DFT results

Within DFT-r2SCAN, Ba2IrO6 in Fm-3m (+4.5% biaxial strain in the (110) plane) is found to have a density of 6.506 g/cm³, a mean distance to the nearest neighbour of 2.075 Å and a strain normal to the (110) plane of -3.529 %.
Within PBEsol+DMFT, Ni2Cu in P-3m1 (+1.5% biaxial strain in the (0001) plane) is found to have a largest lasting moment of a d shell in the paramagnet of 0.297 μB, a largest instantaneous moment of a d shell of 1.021 μB and a mass enhancement of the quasiparticles of 2.223.
Ti3Pt2NiSi3 in Cm was studied in SevenNet-l3i5 (machine-learned potential), where its bulk modulus equals 165 GPa.
double perovskite RuLa2LiO6 ((001) in-plane biaxial strain of -2.4%) was studied in DFT-r2SCAN, where its lattice constant a equals 5.412 Å, its lattice constant b equals 5.512 Å, its lattice constant c equals 9.636 Å, its density equals 6.714 g/cm³, its mean distance to the nearest neighbour equals 2.042 Å and its shortest distance from La to its first shell of neighbours equals 2.390 Å. Experimentally, RuLa2LiO6 (P21/c) has a = 5.553, b = 5.601 Å (295 K, powder X-ray diffraction, on the paper's own axes).
CoPdRu in P3m1, no. 156 was studied in PET-OMat-S (machine-learned potential), where its energy of formation equals 0.10 eV/atom.
Within DFT-HSE06, Ag2Ir2Ca3SrN2 in Pmna, no. 53 (remark: doubtful: it includes the strain energy of another functional's geometry) is found to have an energy of formation of -0.52 eV/atom.
brookite TiO2 in Pbca, no. 61 (sheared by +5.4% between the [001] and [100] axes) was studied in RS-DDH, where its calculated band gap equals 3.69 eV. Experimentally, unstrained TiO2 (brookite, Pbca) has a band gap of 3.3 eV.
Within DFT-r2SCAN, RuZr2Ge2 in P4/mbm, no. 127 is found to have a density of states within about 0.2 eV of the Fermi level of 0.309 states/eV per atom.
LiLaTe2 in R-3m was studied in MACE-MPA-0+D3(BJ) (machine-learned potential) (remark: without LO-TO splitting), where its top optical phonon equals 215 cm-1.
Within PET-OMAD-S (machine-learned potential), BaSrPt2Ge6 in Amm2 is found to have a bulk modulus of 81 GPa.
Within DFT (LDA), Ni3Co in Pmmn, no. 59 is found to have a calculated band gap of 0.00 eV.
Within PET-OMAD-S (machine-learned potential), In4NPAs2 in P3m1, no. 156 is found to have a volume of 24.1 Å³/atom.
Within DFT-PBEsol, TaNa3F8 in C2/c, no. 15 ((100) in-plane biaxial strain of +1%) is found to have a calculated smallest direct gap of 5.012 eV.
Within DFT-HSE06, K2TeAt6 in I4/m, no. 87 is found to have a volume of 46.7 Å³/atom.
Pb3BeTe3S in R3m, no. 160 (at the lattice parameters of BeHg3Te3S) was studied in DFT-r2SCAN, where its density of states within about 0.2 eV of the Fermi level equals 0.267 states/eV per atom.
Co2InAsP in Fmm2, no. 42 was studied in AM05 (remark: doubtful: it includes the strain energy of another functional's geometry), where its energy of formation equals -0.22 eV/atom.